Formula, Symmetry, Case, Theory, Remark, Result, experimental value
zirconium ditelluride, Pa-3, -, PBE+D3(BJ), -, mass per unit volume 6.521 g/cm³; mean nearest-neighbour distance 2.902 Å; lattice parameter along the a axis 7.066 Å; shortest interatomic distance involving Zr 2.902 Å, ZrTe2 (P-3m1): density = 6.38 g/cm³
Al3As2Sb, P3m1, -, PBEsol, -, mass per unit volume 3.907 g/cm³; mean nearest-neighbour distance 2.493 Å; lattice parameter along the a axis 4.130 Å; c 10.14 Å; ⟨d⟩ from the Al site to its 4 NNs 2.533 Å, -
HfZr2N3, P-3m1, -, PBEsol, -, mass per unit volume 9.577 g/cm³; mean nearest-neighbour distance 2.262 Å; lattice parameter along the a axis 3.148 Å; c 16.28 Å, -
KCu2AuO2, Imm2, -, PBE, -, mass per unit volume 5.555 g/cm³; mean nearest-neighbour distance 2.091 Å; lattice parameter along the a axis 3.734 Å; b-axis lattice constant 4.442 Å; c 14.24 Å; first-shell ⟨d⟩ at the Cu site 2.139 Å, -
CaCdPt5Zn5, P3m1, -, PBEsol, -, mass per unit volume 11.73 g/cm³; mean nearest-neighbour distance 2.645 Å; lattice parameter along the a axis 5.259 Å; c 8.597 Å; first-shell ⟨d⟩ at the Pt site 2.647 Å, -
Hf3NbC4, Pm-3m, -, PBEsol, -, mass per unit volume 11.83 g/cm³; mean nearest-neighbour distance 2.281 Å; lattice parameter along the a axis 4.562 Å; ⟨d⟩ from the Nb site to its 6 NNs 2.281 Å, -
ordered Mg0.75Zn0.25Se, P-43m, -, PBE, -, mass per unit volume 3.617 g/cm³; mean nearest-neighbour distance 2.538 Å; lattice parameter along the a axis 5.930 Å; ⟨d⟩ from the Mg site to its 4 NNs 2.588 Å, -
PtSSe, P-1, "P-1 chemical order, 62% hetero-pairs", PBE+D3(BJ), -, mass per unit volume 9.106 g/cm³; mean nearest-neighbour distance 2.437 Å; lattice parameter along the a axis 6.018 Å; b-axis lattice constant 6.032 Å; c 7.349 Å, -
ZnPb3, P63/mmc, -, PBE, -, mass per unit volume 9.973 g/cm³; mean nearest-neighbour distance 3.367 Å; lattice parameter along the a axis 6.832 Å; c 5.660 Å; shortest interatomic distance involving Pb 3.350 Å, -
stishovite (silica), P42/mnm, at 4 GPa, r2SCAN, -, mass per unit volume 4.320 g/cm³; mean nearest-neighbour distance 1.757 Å; shortest interatomic distance involving Si 1.757 Å, "SiO2 (stishovite (rutile structure), P42/mnm) at ambient pressure: density = 4.29 g/cm³ (298 K)"
YLuO3, P-3m1, -, PBEsol, -, mass per unit volume 8.155 g/cm³; mean nearest-neighbour distance 2.225 Å; lattice parameter along the a axis 3.584 Å; c 11.42 Å; ⟨d⟩ from the Y site to its 7 NNs 2.342 Å, -
Ni4SiGe, P-6m2, -, PBEsol, -, mass per unit volume 8.417 g/cm³; mean nearest-neighbour distance 2.323 Å; lattice parameter along the a axis 3.923 Å; c 4.965 Å; first-shell ⟨d⟩ at the Ni site 2.515 Å, -
ScSn2BiO6, Amm2, -, r2SCAN, -, mass per unit volume 6.540 g/cm³; mean nearest-neighbour distance 2.074 Å; lattice parameter along the a axis 8.261 Å; b-axis lattice constant 5.986 Å; c 6.032 Å; ⟨d⟩ from the Sn site to its 3 NNs 2.226 Å, -
WMoSi2C4, P3m1, "P3m1 chemical order, 30% hetero-pairs", PBEsol, -, mass per unit volume 6.936 g/cm³; mean nearest-neighbour distance 1.929 Å; lattice parameter along the a axis 3.094 Å; c 22.18 Å, -
Bi2STe2, R3m, -, PBE+D3(BJ), -, mass per unit volume 7.670 g/cm³; mean nearest-neighbour distance 2.971 Å; lattice parameter along the a axis 4.265 Å; c 29.07 Å; first-shell ⟨d⟩ at the Bi site 3.036 Å, "Bi2STe2 (tetradymite, R-3m): density = 7.3 g/cm³ (natural mineral)"
Pd3Fe, I4/mmm, -, PBE, -, mass per unit volume 10.61 g/cm³; mean nearest-neighbour distance 2.744 Å; lattice parameter along the a axis 3.900 Å; c 7.722 Å; shortest interatomic distance involving Pd 2.744 Å, -
double perovskite Sr2InTaO6, -, -, r2SCAN, -, mass per unit volume 6.976 g/cm³; mean nearest-neighbour distance 2.115 Å; lattice parameter along the a axis 5.746 Å; b-axis lattice constant 5.777 Å; c 9.951 Å; β (conventional cell) 125.2 deg, "a = 5.733, b = 5.74 Å (X-ray powder diffraction, on the paper's own axes)"
IrNi3GeSi3, Pm, -, r2SCAN, -, mass per unit volume 8.426 g/cm³; mean nearest-neighbour distance 2.311 Å; lattice parameter along the a axis 5.246 Å; b-axis lattice constant 3.385 Å; c 5.828 Å; β (conventional cell) 90.28 deg, -
La2Fe3AuSi4, P-4m2, -, LDA, not the ground state, mass per unit volume 7.765 g/cm³; mean nearest-neighbour distance 2.482 Å; lattice parameter along the a axis 4.028 Å; c 9.948 Å; ⟨d⟩ from the Fe site to its 4 NNs 2.306 Å, -
AgSbSn2O6, R3, -, PBE, -, mass per unit volume 6.292 g/cm³; mean nearest-neighbour distance 2.097 Å; lattice parameter along the a axis 5.560 Å; c 16.65 Å, -
ZnSnN2, P3m1, -, PBE, -, mass per unit volume 6.256 g/cm³; mean nearest-neighbour distance 2.065 Å; lattice parameter along the a axis 3.424 Å; c 5.544 Å; first-shell ⟨d⟩ at the Sn site 2.039 Å, -
beta-tin telluride, -, -, PBEsol, -, mass per unit volume 6.584 g/cm³; mean nearest-neighbour distance 3.143 Å; lattice parameter along the a axis 6.287 Å; ⟨d⟩ from the Sn site to its 6 NNs 3.143 Å, "density = 6.45 g/cm³ (298 K), a = 6.313 Å (300 K)"
arsenic, Imma, at 2 GPa, PBE+D3(BJ), -, mass per unit volume 6.211 g/cm³; mean nearest-neighbour distance 2.495 Å; shortest interatomic distance involving As 2.495 Å, "As (α, R-3m) at ambient pressure: density = 5778 kg/m³, or 5.778 g/cm³ (299 K)"
KCu7O4, C2/m, -, PBE, -, mass per unit volume 5.005 g/cm³; mean nearest-neighbour distance 1.924 Å; lattice parameter along the a axis 6.478 Å; b-axis lattice constant 6.181 Å; c 9.163 Å; ⟨d⟩ from the K site to its 2 NNs 2.569 Å, -